We ran DFT-PBE on cubic perovskite HfPbO3 (started as Pmmm) and found that its calculated lowest direct bandgap is 2.449 eV. When HfPbO3 (perovskite, Pbam) is measured, the band gap is 3.4 eV (optical measurement).

We ran PBE0@PBE on HgTe (space group P3_221, #154) (at 0.5 GPa) and found that its calculated lowest direct bandgap is 1.753 eV. In the lab, HgTe (zincblende, F-43m) at ambient pressure shows a band gap of 0.0 eV (298 K, zero-gap, direct).

When ordered Zr0.5Ti0.5O2 (space group P2_1/m, #11) (-1.5% biaxial strain in the (100) plane) is calculated with DFT-PBEsol, the calculated lowest direct bandgap is 2.842 eV. Experimentally, unstrained Zr0.5Ti0.5O2 (alloy, Pbcn) has a band gap of 3.65 eV (diffuse reflectance at room temperature).

When NiK2As2 (space group Cmcm, #63) is calculated with DFT-HSE06 (remark: doubtful: the step to a band edge, which was taken from another method's bands, may not hold here), the calculated lowest direct bandgap is 1.396 eV.

We ran HSE06+D3(BJ) on ordered In0.5Al0.5N (space group Cm, #8) (+3% uniaxial strain along [100]) and found that its calculated lowest direct bandgap is 2.465 eV. When In0.5Al0.5N (alloy, wurtzite, P63mc) is measured, the optical gap is 2.56 eV (film, sputtered on sapphire, degenerate n-type 10^20-10^21 cm-3, Burstein-Moss shifted).

We ran PW91 on PbCl2 (space group Fm-3m, #225) (+3% uniaxial strain along [110], other dimensions held) and found that its calculated lowest direct bandgap is 3.793 eV. In the lab, unstrained PbCl2 (orthorhombic, Pnma) shows a band gap of 4.86 eV (5 K, from n=1 and n=2 excitons, assumed hydrogenic, exciton series).

When Ba2LaTaO6 (space group C2/m) is calculated with HSE06@PBE, the calculated lowest direct bandgap is 5.584 eV.

When 2H-WSe2 (space group P6_3/mmc, #194) (+2% biaxial strain in the (0001) plane, other dimensions held) is calculated with r²SCAN0, the calculated lowest direct bandgap is 2.679 eV. As measured, unstrained WSe2 (2H, P63/mmc) has a smallest direct gap of 1.73 eV.